DFT results

| Formula | Space group | Functional | Remark | Result | lab value |
|---|---|---|---|---|---|
| Zr5Sb4 | P63/mcm | revTPSS | - | mass density 7.93 g cm⁻³; D(E_F) 0.67 per eV per atom | - |
| TaCu2LaBa2O8 | P4/mmm | HSE06 hybrid DFT | - | magnetic moment 0.00 μ_B/atom | - |
| CsCl-type AlSc(100) slab | - | r2SCAN meta-GGA | - | surface energy per unit area 1.61 J m⁻² | - |
| Pt2Rh2Re | C2/m | r2SCAN meta-GGA | - | magnetic moment 0.00 μ_B/atom | - |
| KLiBeF4 | P63 | HSE06 hybrid DFT | - | calculated min. direct gap 9.29 eV | - |
| chalcopyrite-type ZnGeP2 | - | r2SCAN meta-GGA | - | bulk modulus B_0 84 GPa | bulk modulus = 79 GPa (energy-dispersive x-ray diffraction in a diamond anvil cell) |
| ZrP2O6F2 | P-3m1 | HSE06+D3 | - | magnetic moment 0.00 μ_B/atom | - |
| CuCoMnGe2(011) slab | Pmma | r2SCAN meta-GGA | - | surface energy per unit area 1.34 J m⁻² | - |
| MnLiK2H6 | Fm-3m | r2SCAN meta-GGA | - | bulk modulus B_0 30 GPa | - |
| CuNaO2 | C2/m | HSE06 hybrid DFT | - | calculated min. direct gap 2.86 eV | - |
| PbAs2O6(0001) slab | P-31m | r2SCAN meta-GGA | may be polar | surface energy per unit area 1.79 J m⁻² | - |
| BiIn2P(001) slab | I-42d | r2SCAN+rVV10 | - | surface energy per unit area 0.69 J m⁻² | - |